Simulation summary

V2CS2 in R-3m, no. 166, double counting: fixed, bands: r2scan, kelvin: 600 / r²SCAN+DMFT at 600 K with a fixed double counting / magnetic ions' share of the states at the poorer edge of the gap by DMFT, taken as 0 if there is no gap or a wide band sets it: 0.00 %
LiNi2Fe3O4(BO3)2 in Pbam / r²SCAN+U / bulk modulus: 166 GPa
LuFe2GeC in Cmcm, no. 63 / r2SCAN meta-GGA / largest atomic moment: 1.90 μB / magnetisation: 0.00 T / size of the spin polarisation at Fermi level: 0.00 % / lead of parallel spins over the best other order: -165.5 meV per magnetic atom
YMn2AlZr2N6 in Cm / r2SCAN meta-GGA / volume: 12.7 Å³/atom
YTaVFe3 in R3m, no. 160 / DFT (PBEsol) / density: 9.57 g/cm³ / energy above competing phases: 125 meV/atom / states at Fermi level: 0.79 per eV per atom
InAlSnO4 in Pc, no. 7 / r²SCAN+rVV10 / formation energy: -2.23 eV/atom
Ta4Si3 in I4/mcm / r2SCAN meta-GGA / net magnetic moment: 0.00 μB/atom
Y2CuMnO5 in Pmn21 / r²SCAN+U / bulk modulus: 141 GPa
Sc2CrMoN5 in P3m1, no. 156 / r2SCAN meta-GGA / formation energy: -1.25 eV/atom
HfMoO5 in P4_12_12, no. 92 / r²SCAN+rVV10 / volume: 16.0 Å³/atom
Ir3MoO8 in Immm, no. 71 / r2SCAN meta-GGA / shear modulus: 100 GPa / Young's modulus: 269 GPa
PtIn2GeS5 in P4/mmm / r²SCAN+rVV10 / theoretical band gap: 0.00 eV
YInTiO5 in Pnma / r2SCAN meta-GGA / formation energy: -3.04 eV/atom
CuPd2F6 in P21/c / HSE06 hybrid DFT / mean altermagnetic splitting in HSE06: 0.061 eV
Ti4GeN2 in Cmcm, no. 63 / r²SCAN+DMFT at 600 K with a fixed double counting, paramagnetic / paramagnet's gap by DMFT: 0.0 eV / mass enhancement by DMFT: 1.17 / electronic heat capacity coefficient γ by DMFT, per formula unit: 8.5 mJ/(mol K²) / largest instantaneous local moment along one axis by DMFT: 1.53 μB / paramagnet's largest lasting local moment along one axis by DMFT: 0.13 μB
PbF2 in P-62m / r2SCAN meta-GGA / volume: 15.5 Å³/atom; vs observed: PbF2 (Fm-3m): volume 17.46 Å³/atom (diffraction)